Calculated properties

1. intermetallic Ag2NiSn (P4/nmm), (100) surface plane, film thickness 8.4 Å: LDA calculated bandgap energy 0.00 eV
2. B1 zinc monoxide, (001) surface plane, film thickness 10.8 Å: PBE ⟨dNN⟩ 2.156 Å, film thickness measured between the outermost atomic centers 8.704 Å, minimum interatomic distance 2.137 Å
3. alpha-plumbous fluoride, (010) surface plane, film thickness 7.7 Å: HSE06@PBE electron affinity 1.89 eV
4. ordered NiGe0.5Si0.5 (P2_1/m), (010) surface plane, film thickness 6.7 Å: PET-OMat-S (machine-learned potential) surface energy σ 1.50 J m-2
5. gold (Au) (I4/mmm), (100) surface plane, film thickness 8.5 Å: LDA average DOS within approximately ±0.2 eV of the Fermi level 0.306 states/eV per atom
6. ordered Sn0.5Ge0.5O2 (P2_1/c), (010) surface plane, film thickness 9.4 Å: PBEsol electron affinity 6.56 eV
7. Al8Te2Se3S3 (Cm), two-dimensional crystal, 2-layer slab: vdW-DF-C09 (remark: doubtful) electron affinity 3.85 eV
8. MoSSe (P-6m2), neutral Mo vacancy (next to 6 Se), 24-atom cell: PBE0 (remark: doubtful) calculated largest gap near EF 0.920 eV, calculated energy gap between occupied and unoccupied states 0.920 eV; vs experiment: MoSSe (P3m1): optical gap = 1.78 eV (film, 1 layer, 0 K, photoluminescence of the neutral exciton)
9. intermetallic NbNi3 (Pmmn), (100) surface plane, film thickness 4.2 Å: r2SCAN average DOS within approximately ±0.2 eV of the Fermi level 0.868 states/eV per atom
10. Ge2SiC (P3m1): GFN1-xTB (tight binding) average DOS within approximately ±0.4 eV of the Fermi level 0.163 states/eV per atom
11. NiFe (Cmmm), (010) surface, 21.5 Å film: PBE total magnetic moment per atom 1.67 μB/atom
12. yttrium (Y), slab cut parallel to the (0001) plane, ca. 11 Å thick, outermost yttrium exchanged for zirconium: PBEsol average DOS within approximately ±0.2 eV of the Fermi level 1.994 states/eV per atom
13. intermetallic CaMnSn (P4/nmm), (100) surface plane, film thickness 8.9 Å: CHGNet 0.3.0 (machine-learned potential) (remark: not the ground state) surface energy σ 0.64 J m-2
14. elemental sulfur (S) (Pm-3m), (11-20) surface plane, film thickness 12.5 Å: PBEsol+D3(BJ) (remark: doubtful: it includes the strain energy of another functional's geometry) surface energy σ 0.66 J m-2
15. sodium copper oxide (Na3Cu5O4) (Cm), neutral O vacancy defect (next to 2 Cu), 24-atom supercell: PBE0 calculated largest gap near EF 2.386 eV, calculated energy gap between occupied and unoccupied states 2.386 eV
16. Bi2OS2 (P4/nmm), two-dimensional crystal, 1L: HSE06@PBE ionisation energy 5.22 eV
17. B20 cobalt monosilicide: PBEsol lattice parameter a 4.385 Å; vs experiment: a = 4.444 Å (cubic chiral B20 (FeSi type), single crystal, 300 K, single-crystal X-ray diffraction)
18. Ga2NAs (R3m), (11-20) surface plane, film thickness 5.4 Å: r2SCAN (remark: doubtful: it includes the strain energy of another functional's geometry) surface energy σ 0.51 J m-2
19. hexagonal tungsten silicide (P6_222), (11-20) surface plane, film thickness 5.3 Å: HSEsol electron work function 4.75 eV; vs experiment: WSi2 (I4/mmm): work function = 4.7 eV (approximate mid-value of reported values)
20. cubic boron nitride, (110) surface plane, film thickness 14.0 Å: non-SCC DFTB+LJ (tight binding) calculated Eg^dir 4.811 eV; vs experiment: BN (hexagonal layered, P63/mmc): smallest direct gap = 6.36 eV (film, 300 K, photocurrent excitation spectroscopy)
21. intermetallic TiNb (Cmmm), neutral antisite Ti on the Nb sublattice, 32-atom supercell: r2SCAN average DOS within approximately ±0.4 eV of the Fermi level 1.593 states/eV per atom
22. YMn6Sn3SiGe2 (P-6m2): PBE total magnetic moment per atom 0.93 μB/atom
23. tantalum hafnium titanium silicide (Ta3Hf3Ti2Si8) (Pmm2): PET-OMat-S (machine-learned potential) largest normal-mode wavenumber at the simulation cell's Brillouin-zone center 378.6 cm-1
24. hafnium tin oxide (HfSnO4) (Cmmm), N dopant on an O site (next to 2 Hf and 1 Sn), 6.25% N doping, -0.8% biaxial strain in the (010) plane ({110} in the parent tetragonal cell): PBEsol calculated largest gap near EF 1.460 eV, calculated energy gap between occupied and unoccupied states 0.759 eV